{"compound": "C10H12Br2O4", "space_group": "P2_1/c, monoclinic", "method": "r2SCAN+rVV10", "CBM effective mass [m₀]": 4.20}
{"compound": "Ga2Ir3S2", "space_group": "R-3m, rhombohedral", "method": "DFT-r2SCAN", "nearest-neighbour bond length d(Ir–S) [angstrom]": 2.29, "nearest-neighbour bond length d(Ga–S) [angstrom]": 2.60, "nearest-neighbour bond length d(Ir–Ga) [angstrom]": 2.65}
{"compound": "AgY5Si2", "space_group": "I4/mcm, tetragonal", "method": "DFT-r2SCAN", "C11 [GPa]": 127, "C12 [GPa]": 32.3, "C13 [GPa]": 43.6, "C33 [GPa]": 102, "C44 [GPa]": 24.3, "C66 [GPa]": 36.2}
{"compound": "VZnCaF6", "space_group": "P-31c, trigonal", "method": "r2SCAN+U", "size of the Zn NMR quadrupolar coupling C_Q [MHz]": 3.41, "frequency of the uppermost Zn NQR line [MHz]": 1.02, "electric field gradient (EFG) V_zz at vanadium nuclei [×10²¹ V/m²]": 0.68, "asymmetry parameter η of the V EFG tensor": 0.00, "size of the V NMR quadrupolar coupling C_Q [MHz]": 0.857, "frequency of the uppermost V NQR line [MHz]": 0.184}
{"compound": "Sc3Pt2Zn", "space_group": "P-3m1", "method": "DFT-r2SCAN", "remark": "metallic, and in good metals electrons carry most of the heat", "B/G ratio": 2.79, "P-wave velocity V_P [km/s]": 4.49, "sound velocity v_T (shear mode) [km/s]": 2.21, "v_m [km/s]": 2.48, "characteristic Debye temperature Θ [K]": 282, "κ_min [W/mK]": 0.72}
{"compound": "Zn2(SeO4)(TeO3)", "space_group": "P21", "method": "DFT-r2SCAN", "theoretical band gap volume deformation potential [eV]": -0.72, "theoretical slope of the minimum direct gap vs. ln(V/V_0) [eV]": 0.06}
{"compound": "Lu2BaK7B15O30", "space_group": "R32, rhombohedral", "method": "DFT-r2SCAN", "volume per atom [Å^3/atom]": 13.8, "experimental value": "volume = 13.82 Å³/atom (296 K, diffraction)"}
{"compound": "Pu2BaSe4", "space_group": "Cmcm, orthorhombic", "method": "r2SCAN+rVV10", "nearest-neighbour bond length d(Pu–Se) [angstrom]": 2.83, "nearest-neighbour bond length d(Ba–Se) [angstrom]": 3.18}
{"compound": "L21 Zn2AuAg", "system": "197Au nuclear gamma resonance (NGR) spectrum", "method": "DFT-r2SCAN", "ΔE_Q(Au) [mm/s]": 0.00}
{"compound": "Ir4YLa2Ge3", "space_group": "P-4m2, tetragonal", "method": "DFT-r2SCAN", "nearest-neighbour bond length d(Ir–Ge) [angstrom]": 2.48, "nearest-neighbour bond length d(Y–Ir) [angstrom]": 2.77, "nearest-neighbour bond length d(La–Ir) [angstrom]": 3.21}
{"compound": "Ti8C3N", "space_group": "P6_3mc, hexagonal", "method": "DFT-r2SCAN", "plasma frequency [eV]": 1.76, "root mean square (RMS) electron velocity on the Fermi surface [×10⁵ m/s]": 1.52, "figure of merit ρ_0λ [×10⁻¹⁶ Ω m²]": 27.3, "min. plasma freq. [eV]": 1.63, "plasma frequency along the direction where it is highest [eV]": 1.83, "ρ × λ (best axis) [×10⁻¹⁶ Ω m²]": 26.6}
{"compound": "Rh4Sr3As4", "space_group": "Pmmm, orthorhombic", "method": "DFT-r2SCAN", "plasma frequency [eV]": 3.17, "root mean square (RMS) electron velocity on the Fermi surface [×10⁵ m/s]": 4.18, "figure of merit ρ_0λ [×10⁻¹⁶ Ω m²]": 22.0, "min. plasma freq. [eV]": 2.33, "plasma frequency along the direction where it is highest [eV]": 4.21, "ρ × λ (best axis) [×10⁻¹⁶ Ω m²]": 13.2}